Sr2ZrSnO6 in Pmm2
functional: DFT-PBE
remark: doubtful: it includes the strain energy of another functional's geometry
enthalpy of formation: -2.64 eV/atom

Ge$_{3}$Si$_{5}$ in No. 156
functional: DFT-PBE
enthalpy of formation: 0.03 eV/atom

Sc$_{4}$InBAs$_{6}$ in No. 156
functional: DFT-PBEsol
enthalpy of formation: -0.44 eV/atom

HfSiO$_{4}$ (hafnium silicate) in No. 3
functional: AM05
remark: doubtful: it includes the strain energy of another functional's geometry
enthalpy of formation: -2.96 eV/atom
experiment: HfSiO4 (I41/amd): formation enthalpy = -2050 kJ/mol (powder, 298 K, drop solution calorimetry)

TaAlCo6 in P-6m2
functional: DFT-r2SCAN
enthalpy of formation: -0.07 eV/atom

LiSbSe$_{2}$ in No. 8
functional: DFT-r2SCAN
remark: doubtful: it includes the strain energy of another functional's geometry
enthalpy of formation: -0.71 eV/atom

NaTaO3 in Amm2
functional: DFT (LDA)
enthalpy of formation: -2.92 eV/atom
experiment: NaTaO3 (orthorhombic perovskite, Pnma): formation enthalpy = -1378 kJ/mol (powder, 298 K, oxide melt solution calorimetry with thermochemical cycle)

Al$_{3}$NbC$_{4}$ in No. 65
functional: PET-OMat-S (machine-learned potential)
enthalpy of formation: 0.24 eV/atom

GaS, sheet
functional: DFT-PBE
enthalpy of formation: -0.66 eV/atom

Ga7N2P3As2 in Imm2
functional: PW91
enthalpy of formation: -0.28 eV/atom

BaO (barium oxide) in No. 129
functional: DFT (LDA)
enthalpy of formation: -2.74 eV/atom
experiment: BaO (NaCl type, Fm-3m): formation enthalpy = -2.868 eV/atom (298 K)

HfV$_{3}$O$_{8}$ in No. 6
functional: DFT-PBEsol
enthalpy of formation: -2.65 eV/atom

Ge$_{5}$Si$_{9}$ in No. 160
functional: DFT-r2SCAN
remark: doubtful: it includes the strain energy of another functional's geometry
enthalpy of formation: 0.02 eV/atom

CsCl-type lead telluride
functional: DFT-PBEsol
remark: doubtful: it includes the strain energy of another functional's geometry
enthalpy of formation: -0.17 eV/atom
experiment: PbTe (Fm-3m): formation enthalpy = -70.3 kJ/mol

TiO$_{2}$ (titanium dioxide) in No. 154
functional: DFT-PBE
enthalpy of formation: -3.02 eV/atom
experiment: TiO2 (phase not stated): formation enthalpy = -944 kJ/mol (298 K)

Hf$_{2}$Se$_{3}$Te in No. 156
functional: PBE+D3(BJ)
enthalpy of formation: -1.20 eV/atom

In$_{4}$Sb$_{3}$As in No. 156
functional: DFT-PBEsol
enthalpy of formation: -0.08 eV/atom

LaTiO$_{2}$Se in No. 123
functional: r2SCAN+rVV10
remark: doubtful: it includes the strain energy of another functional's geometry
enthalpy of formation: -2.62 eV/atom

WIrO4 in Cmmm
functional: DFT (LDA)
enthalpy of formation: -1.73 eV/atom

Ba$_{3}$Al$_{2}$TiO$_{8}$ in No. 8
functional: DFT-PBEsol
enthalpy of formation: -2.83 eV/atom

A15 Nb$_{3}$Ga
functional: PET-OMat-S (machine-learned potential)
enthalpy of formation: -0.17 eV/atom

WVS4 in P-3m1
functional: optB86b-vdW
remark: doubtful: it includes the strain energy of another functional's geometry
enthalpy of formation: -1.02 eV/atom

SnHf$_{2}$SiO$_{8}$ in No. 6
functional: DFT (LDA)
remark: doubtful: it includes the strain energy of another functional's geometry
enthalpy of formation: -3.09 eV/atom

cubic spinel zinc gallate
functional: DFT-PBEsol
remark: doubtful: it includes the strain energy of another functional's geometry
enthalpy of formation: -1.88 eV/atom

W$_{2}$SSe$_{3}$ in No. 156
functional: rev-vdW-DF2
enthalpy of formation: -0.64 eV/atom

TaWN$_{2}$ in No. 156
functional: DFT-PBEsol
remark: doubtful: it includes the strain energy of another functional's geometry
enthalpy of formation: -0.98 eV/atom

Pb$_{2}$ZrRuO$_{6}$ in No. 87
functional: optB88-vdW
remark: doubtful: it includes the strain energy of another functional's geometry
enthalpy of formation: -2.02 eV/atom

InAlS3 in P63/mmc
functional: DFT-PBEsol
remark: doubtful: it includes the strain energy of another functional's geometry
enthalpy of formation: -0.77 eV/atom

6R-calcium disilicide, initial space group R$\bar{3}$m, form 2
functional: PET-MAD-S 1.6 (machine-learned potential)
enthalpy of formation: -0.42 eV/atom
experiment: formation enthalpy = -151 kJ/mol (C12, 298 K)

Cu$_{2}$AuIn$_{2}$ in No. 156
functional: DFT-r2SCAN
remark: doubtful: it includes the strain energy of another functional's geometry
enthalpy of formation: -0.11 eV/atom

Al5P4As in R3m
functional: DFT-r2SCAN
remark: doubtful: it includes the strain energy of another functional's geometry
enthalpy of formation: -0.72 eV/atom

MgZnSe$_{2}$ in No. 160
functional: DFT-PBEsol
enthalpy of formation: -0.92 eV/atom